RaSr2PbTe4 (Pmmm, No. 47) was studied in r2SCAN meta-GGA, where its bulk modulus equals 34 GPa.

Within r2SCAN meta-GGA, beta-brass (CuZn) (Pm-3m, No. 221) (spin-orbit: if heavy) is found to have a resistivity at 300 K of a square wire 8 nm wide in r2SCAN, with any correction for spin-orbit coupling of 11.3 μΩ cm.

ordered Mg0.25Zn0.75S (I-42m, No. 121) was studied in HSE06 hybrid DFT, where its theoretical least direct gap equals 3.67 eV. In the lab, Mg0.25Zn0.75S (alloy, P63mc) shows a band gap of 3.95 eV (film, 300 K, optical transmission).

Within r2SCAN meta-GGA, NbSiB (Cmcm, No. 63) is found to have a formation energy of -0.61 eV per atom.

Within HSE06 hybrid DFT, CeCmO4 (I41/amd) is found to have a theoretical band gap of 1.37 eV.

ZnGe2Cl6 (P-31m, No. 162) was studied in r2SCAN meta-GGA, where its density equals 3.05 g/cm³, its energy above competing phases equals 94 meV/atom and its cohesive energy equals 2.87 eV/atom.

RbKBaYSe3I (P2_1/m, No. 11) was studied in Meep, on r2SCAN with the gap of HSE06 (remark: a lower bound), where its wire-grid extinction ratio at 193 nm equals 64.4 dB.

Within AMSET without the carriers' screening of phonons (r2SCAN's bands fitted to HSE06's, with spin-orbit coupling), NiGeS (P2_13, No. 198) (temperature: 600, bands: hse06, carriers: holes, doping: 19) is found to have a mobility of holes at 600 K by AMSET of 190 cm²/(V s), a mobility of holes at 600 K by AMSET along the second-best axis of 190 cm²/(V s), a share of polar phonons in the pure crystal's scattering of holes at 600 K of 83 %, a rate at which polar phonons scatter holes in the pure crystal at 600 K of 19.6 per ps, a mobility with 10¹⁹ holes per cm³ at 600 K by AMSET of 175 cm²/(V s) and a conductivity with 10¹⁹ holes per cm³ at 600 K by AMSET of 777 S/cm.

orthorhombic GeS was studied in HSE06 hybrid DFT, where its theoretical band gap equals 0.34 eV. Measurements on it find a band gap of 1.65 eV.

TbNiAl2 (Cmcm, No. 63) was studied in DFT (PBEsol), where its density equals 6.47 g/cm³ and its states at Fermi level equals 0.48 per eV per atom.

Na3NdAs (P4/nmm) was studied in r2SCAN meta-GGA, where its phonon-limited resistivity at 300 K along the best direction in r2SCAN equals 17.92 μΩ cm, its ratio of the highest to the lowest resistivity by direction in r2SCAN equals 3.83, its phonon-limited resistivity at 77 K by Ziman's formula in r2SCAN equals 4.83 μΩ cm, its rise of the phonon-limited resistivity with temperature at 300 K in r2SCAN equals 0.346 % per K, its Drude lifetime of the electrons at 300 K equals 20.4 fs and its plasma energy in r2SCAN equals 3.18 eV.

Within r2SCAN meta-GGA, Mo2TcSe (P4/nmm, No. 129) is found to have a net magnetic moment of 0.00 μB per atom.

Within HSE06 hybrid DFT, Tl2ZnSiSe4 (I-42m, No. 121) is found to have a theoretical least direct gap of 1.16 eV, a theoretical band gap with spin-orbit coupling of 0.88 eV, a density of 6.38 g/cm³ and an energy above competing phases of 29 meV/atom.

Within r2SCAN meta-GGA, InNb2O6 (C2/m, No. 12) is found to have a formation energy of -2.52 eV per atom.

Within r2SCAN meta-GGA, a HfCuSi(210) slab (Pnma, No. 62) is found to have a surface energy of 1.83 J/m².

Hf2Ti2N3 (C2/m, No. 12) was studied in r2SCAN meta-GGA, where its volume equals 12.0 Å³ per atom.

Within Boltzmann equation in r2SCAN+U, with I's mass set to 300, Ni3B7O13I (R3c, No. 161) (temperature: 300, mass of: I, mass: 300.0) (remark: without scattering by spins) is found to have a lattice thermal conductivity along b at 300 K by the Boltzmann equation in r2SCAN+U, with one element's mass changed of 4.24 W/(m K) and a lattice thermal conductivity along c at 300 K by the Boltzmann equation in r2SCAN+U, with one element's mass changed of 5.80 W/(m K).

Within r2SCAN meta-GGA, NbV2 (P6_3/mmc, No. 194) is found to have a net magnetic moment of 0.00 μB per atom.

Within Boltzmann equation in PET-MAD, on a structure that the potential relaxed and DFT didn't, ordered Cd0.25Zn0.75S (I-42m, No. 121) (temperature: 300) is found to have a mean lattice thermal conductivity at 300 K by the Boltzmann equation in a learned potential of 13.32 W/(m K), a lattice thermal conductivity in its best direction at 300 K by the Boltzmann equation in a learned potential of 13.86 W/(m K), a lattice thermal conductivity in its worst direction at 300 K by the Boltzmann equation in a learned potential of 12.24 W/(m K), a ratio of the best direction's lattice thermal conductivity to the worst's at 300 K by the Boltzmann equation in a learned potential of 1.13, a mean lattice thermal conductivity with one isotope of each element at 300 K by the Boltzmann equation in a learned potential of 14.11 W/(m K) and a mean width of the phonons, as a share of their frequency, at 300 K by the Boltzmann equation in a learned potential of 1.47 %.

Within r2SCAN meta-GGA, CaLaCrO4F3 (Cc, No. 9) is found to have a volume of 13.9 Å³ per atom.

Within HSE06 hybrid DFT, K11Bi5O12 (Cm) is found to have a theoretical least direct gap of 1.95 eV.

Zn2GaTaN4 (I-4, No. 82) was studied in r2SCAN meta-GGA, where its volume equals 12.3 Å³ per atom.

PbZrO3 (R3c) was studied in r2SCAN meta-GGA, where its electronic permittivity equals 5.50, its lowest optical vibration at Γ equals 52 cm⁻¹ and its highest vibration at Γ, with the longitudinal shift equals 786 cm⁻¹. As measured, PbZrO3 (Pbam) has an electronic permittivity of 4.8.

LiCu3Ti2O6 (P6_3/mcm, No. 193) was studied in r2SCAN+U, where its shear modulus equals 47 GPa and its Young's modulus equals 125 GPa.

Within r2SCAN meta-GGA, Ac2Si2O7 (P2_1/c, No. 14) is found to have a density of 6.69 g/cm³, an energy above competing phases of -74 meV/atom and a cohesive energy of 6.81 eV/atom.

Cu13Al3 (Amm2) was studied in r2SCAN meta-GGA, where its width of the hyperbolic range of photon energy equals 0.00 eV, its chroma C* equals 16, its lightness L* equals 83, its redness a* equals 13, its yellowness b* equals 10 and its least plasma energy over polarisations equals 6.87 eV.

SrBiFeTiO6 (Pc, No. 7) was studied in a switching path (energies and Berry phases in r2SCAN), where its ideal switching field equals 13.5 MV/cm.

Within r2SCAN+U, CoGa(BO3)2 (R-3, No. 148) is found to have a shear modulus of 136 GPa and a Young's modulus of 339 GPa.

Hf4Ru3CuSb4 (P-43m, No. 215) (spin-orbit: if heavy) was studied in the Boltzmann equation for a metal (on r2SCAN's electron-phonon coupling, with PBEsol's spin-orbit correction), where its phonon-limited resistivity at 300 K equals 75.63 μΩ cm, its phonon-limited resistivity at 300 K along the best direction in r2SCAN, with any correction for spin-orbit coupling equals 75.63 μΩ cm, its ratio of the highest to the lowest resistivity by direction in r2SCAN, with any correction for spin-orbit coupling equals 1.00, its mean free path of electrons at 300 K equals 3.8 nm, its Drude lifetime of the electrons at 300 K in r2SCAN, with any correction for spin-orbit coupling equals 11.6 fs and its resistivity at 300 K of a square wire 8 nm wide in r2SCAN, with any correction for spin-orbit coupling equals 106.3 μΩ cm.

Within r2SCAN+rVV10, NH4In4IBr4 (P2_1/m, No. 11) is found to have a volume of 24.1 Å³ per atom.

Nb3V3O8 (P2_1/m, No. 11) was studied in r2SCAN+U, where its shear modulus equals 116 GPa and its Young's modulus equals 284 GPa.

Within r2SCAN meta-GGA, the (010) surface of Sc3ZnAl7Ge (Cmcm) is found to have a surface energy of 1.01 J/m².